Task: estimate the r²SCAN result for monoclinic intermetallic Nb₃W₅ (C2).
Answer: density of states within about 0.2 eV of the Fermi energy 0.463 states/eV per atom

Task: estimate the MACE-MPA-0 (machine-learned potential) result for cubic NiGe (nickel germanide) (P2₁3).
Answer: volume 13.0 Å3/atom
In the lab, NiGe (Pnma) shows a volume of 13.40 Å³/atom (diffraction).

Task: estimate the GGA-PBEsol result for rhombohedral beryllium mercury sulfide Be₄HgS₅ (R3m) (remark: without LO-TO splitting).
Answer: highest-frequency Γ mode without LO–TO splitting 649 cm^-1

Q: What does r²SCAN give for rock-salt HfN (Fm-3m) (+1.6% uniaxial strain along [111])?
A: The c-axis resistivity–mean free path product is 6.580 10⁻¹⁶ Ω m², the strain-induced change in total energy is 2.871 meV/atom and the stress along the uniaxial loading direction (positive for tension) is 4.963 GPa.